AgGaSn [I4mm]
functional: PET-OMat-S (machine-learned potential)
cell volume per atom: 21.3 Å³ per atom

SnSi3C2Ge2 [Pmm2, no. 25], +1.6% isotropic strain within the (001) plane
functional: DFT (LDA)
density of states N(E) averaged over approximately E_F ± 0.2 eV: 0.230 states/eV per atom

Heusler MnPd2Sb
functional: DFT (LDA)
density of states N(E) averaged over approximately E_F ± 0.2 eV: 0.456 states/eV per atom
Fermi-surface average of v_F: 5.235 10⁵ m/s
spin polarisation in the vicinity of the Fermi level: -19.21 %
maximum site-projected spin moment: 3.864 Bohr magnetons
expt.: ordered moment 4.4 μB (for Mn, magnetic and neutron diffraction study)

ZrAu4 [Pnma, no. 62], +2.25% shear deformation between [100] and [010]
functional: MACE-MPA-0 (machine-learned potential)
energy difference ΔE with respect to the unstrained lattice: 0.939 meV/atom
τ_shear: 0.724 GPa

CaFeSi2O6 hedenbergite, -2.25% uniaxial strain parallel to [001]
functional: DFT (r2SCAN)
lattice parameter a: 9.881 Å
unit cell dimension b: 9.043 Å
unit-cell edge length c: 5.086 Å
volumetric mass density: 3.720 g/cc
average nearest-neighbor distance ⟨d_NN⟩: 1.733 Å
shortest Si–neighbor distance in the first coordination shell: 1.591 Å
expt.: CaFeSi2O6 (C2/c): a = 9.843, b = 9.007, c = 5.24 Å (1.4 K, powder neutron diffraction, on the paper's own axes); unstrained CaFeSi2O6 (hedenbergite, C2/c): density 3.5 g/cm³ (specific gravity, natural mineral)

β-ZrNCl
functional: r2SCAN+D3(BJ)
reciprocal of the direction-averaged inverse hole effective mass: 0.962 m_e

TiVO4 [P21/c, no. 14]
functional: DFT-PBEsol
remark: doubtful
density of states N(E) averaged over approximately E_F ± 0.4 eV: 0.416 states/eV per atom
spin polarisation in the vicinity of the Fermi level: 78.25 %

wurtzite SnC
functional: rVV10
cell volume per atom: 16.9 Å³ per atom

GeCrTe3, 2D sheet
functional: DFT-PBE
E_vac − E_CBM: 4.61 eV

stishovite (SiO2) [P42/mnm], +3% uniaxial strain along [110]
functional: DFT-PBEsol
cell volume per atom: 8.1 Å³ per atom
expt.: unstrained SiO2 (P42/mnm): volume 7.75 Å³/atom (diffraction)

6H-SiC [P63mc, no. 186]
functional: DFT-PBE
Hill-averaged shear modulus G_H: 185.7 GPa
Young's modulus (Voigt–Reuss–Hill average): 431.6 GPa
elastic stiffness coefficient c11: 483.7 GPa
elastic stiffness coefficient c12: 105.3 GPa
elastic stiffness coefficient c13: 52.00 GPa
expt.: shear modulus 183 GPa (α (mainly 6H), ceramic, pressureless sintered with B, residual graphite, density 3.163 g/cm3, ultrasonic wave speeds), Young's modulus 410 GPa (α (mainly 6H), ceramic, 99.3% dense, sintered with 3700 ppm B, minor graphite), C11 500 GPa (6H, 70 to 300 K), C12 92 GPa (6H, 300 K, ultrasonic resonance), C13 52 GPa (6H)

perovskite NaSbO3, Pnma symmetry before optimization
functional: DFT-PBEsol
cell volume per atom: 11.5 Å³ per atom
expt.: volume 11.21 Å³/atom (diffraction)

AgCuZn2 [P4/mmm]
functional: WC
density of states N(E) averaged over approximately E_F ± 0.2 eV: 0.256 states/eV per atom
Fermi-surface average of v_F: 11.93 10⁵ m/s

MgMn4O8 [R-3m, no. 166], magnetic moments reversed on every other (11-20) plane
functional: DFT-PBEsol
cell volume per atom: 10.8 Å³ per atom

CsCl-type MgPd [Pm-3m, no. 221], +1% uniaxial strain parallel to [001]
functional: PET-MAD-S 1.6 (machine-learned potential)
remark: without LO-TO splitting
highest phonon wavenumber at q = 0 (without LO–TO splitting): 242 cm⁻¹

Lu5Co19B2C4 [P6/mmm, no. 191]
functional: DFT-PBE
formation energy: -0.24 eV per atom

GeSi3O8 [P3]
functional: DFT-PBE
formation energy: -2.48 eV per atom

NaLiClBr [R3m, no. 160]
functional: DFT-PBE
frequency of the lowest Γ-point optical mode (negative values denote imaginary frequencies): 78.81 cm⁻¹
one-third of the trace of the high-frequency dielectric tensor: 2.900
directionally averaged long-wavelength refractive index: 1.703
birefringence n_∥ − n_⊥ relative to the optic axis: -0.009

HfTa2NbC4 [I4/mmm, no. 139], +2.25% isotropic strain within the (110) plane
functional: DFT-PBEsol
density of states N(E) averaged over approximately E_F ± 0.2 eV: 0.303 states/eV per atom
energy difference ΔE with respect to the unstrained lattice: 22.67 meV/atom
average of the two in-plane principal stresses (tension taken as positive): 14.05 GPa

GaAl2BN4 [Amm2]
functional: PBE+D3(BJ)
reciprocal of the direction-averaged inverse hole effective mass: 1.980 m_e

InS [P63/mmc, no. 194]
functional: HSE06+D3(BJ)
calculated E_g (direct): 1.734 eV
expt.: InS (β, orthorhombic): smallest direct gap 2.58 eV

In3GaAlN5 [R3m, no. 160]
functional: DFT-PBEsol
remark: doubtful: the gap is so narrow that the bands may be inverted
average electron effective mass: 0.05 m_e

MgGeN2 [R3m, no. 160], +0.75% isotropic strain within the (0001) plane
functional: PBE0@PBE
calculated band gap E_g: 2.04 eV
expt.: MgGeN2 (Pna21): band gap 4.28 eV (film, optical transmittance)

rock-salt InN [Fm-3m, no. 225]
functional: DFT (LDA)
cell volume per atom: 12.5 Å³ per atom
expt.: InN (P63mc): volume 15.39 Å³/atom (diffraction)

HfV2H4 [I41/a, no. 88], -0.5% isotropic strain within the (001) plane
functional: PET-OMat-S (machine-learned potential)
energy difference ΔE with respect to the unstrained lattice: 0.328 meV/atom
average of the two in-plane principal stresses (tension taken as positive): -1.286 GPa

K2RbBiCl6 [Fm-3m, no. 225], at 4.5 GPa
functional: DFT-PBEsol
cell volume per atom: 31.2 Å³ per atom

ScYAl2O6 [P-3m1, no. 164]
functional: DFT-PBEsol
reciprocal of the direction-averaged inverse hole effective mass: 1.166 m_e

In2AlGaS6 [P-6m2, no. 187]
functional: HSE06@PBE
calculated band gap E_g: 1.30 eV

orthorhombic Sr2Si, +0.75% isotropic strain within the (010) plane
functional: PET-MAD-S 1.6 (machine-learned potential)
energy difference ΔE with respect to the unstrained lattice: 0.659 meV/atom
average of the two in-plane principal stresses (tension taken as positive): 0.436 GPa

Sn2GePb [P3m1, no. 156]
functional: PBE+SOC
density of states N(E) averaged over approximately E_F ± 0.2 eV: 0.158 states/eV per atom

PbCdTe2 [P-6m2, no. 187]
functional: PBE+D3(BJ)
density of states N(E) averaged over approximately E_F ± 0.2 eV: 0.043 states/eV per atom

GaS [R3m, no. 160], +2.4% uniaxial strain parallel to [0001]
functional: PBEsol+D3(BJ)
average electron effective mass: 0.42 m_e